[PET-OMAD-S (machine-learned potential)] ordered Cd0.5Zn0.5Te [P3m1]: cell volume per atom = 31.1 Å³ per atom
[PBE] Hf3Zr4Sn [Pmm2], neutral Hf-on-Zr antisite (next to 5 Hf, 1 Sn and 6 Zr), 32-atom cell: DOS within ~0.4 eV of E_F = 1.036 states/eV per atom
[LDA] TiSn2Se6 [C2/m], atomically thin sheet, 2 layers: DOS within ~0.2 eV of E_F = 0.296 states/eV per atom
[HSE06] HfVO4, (110)-oriented film, about 7 Å thick ({100} on the underlying tetragonal axes): magnetization M = 0.17 μB/atom
[MACE-MPA-0 (machine-learned potential)] ordered Mg0.8Zn0.2O [C2/m]: G_H = 99.84 GPa, aggregate Young's modulus Y (VRH) = 245.7 GPa
[PBE] TaSiC2 [R3m], substitutional phosphorus impurity at the silicon site, 1 in 7: a = 3.192 Å, lattice parameter c = 16.81 Å, mean distance between the dopant and its 4 nearest neighbours = 1.850 Å, atomic volume change ΔΩ/Ω_0 = -0.682 %
[r2SCAN] ordered Si0.5Sn0.5 [Pmma]: a = 4.182 Å, b lattice parameter = 4.256 Å, lattice parameter c = 6.054 Å, volumetric mass density = 4.524 g/cm³, average nearest-neighbour interatomic distance = 2.521 Å, minimum interatomic distance excluding H atoms = 2.441 Å
[PET-OMAD-S (machine-learned potential)] zinc-blende tin carbide [F-43m]: ω_max(Γ) of the simulation cell = 625.8 cm^-1
[r2SCAN] Hf4ZrN5 [R-3m], neutral N vacancy (site 2 of 3), 40-atom cell, from the pure elements (remark: doubtful: it includes the strain energy of another functional's geometry): E_f = 3.52 eV
[PBEsol] CoAl [C2/m], (001) surface, 11.6 Å film: magnetization M = 0.19 μB/atom
[HSE06@PBE] cubic zirconium oxysulfide, (001) surface plane, 8.5 Å film: CBM depth below vacuum = 2.17 eV
[PBEsol] titanium dioxide(B) [C2/m], (001) surface plane, 12.5 Å film: ionization energy = 6.95 eV [observed: TiO2 (P42/mnm): ionisation energy 7.36 eV (single crystal, (001) face, photoelectron spectroscopy)]
[r2SCAN] Pb2SSe [P4/nmm], (100) surface, 8.6 Å film: ionization energy = 4.69 eV
[MACE-MPA-0+D3(BJ) (machine-learned potential)] Sc2InGaO6 [P-3m1], (10-10) surface plane, 11.7 Å film: surface energy σ = 1.10 J/m²
[WC] wurtzite cadmium selenide [P6_3mc], (11-20) surface plane, 8.6 Å film (remark: doubtful: it includes the strain energy of another functional's geometry): surface energy σ = 0.28 J/m²
[MACE-MPA-0+D3(BJ) (machine-learned potential)] beta-GaSe [P63/mmc], neutral Se interstitial, 32-atom cell, Ga-rich: E_f = 2.47 eV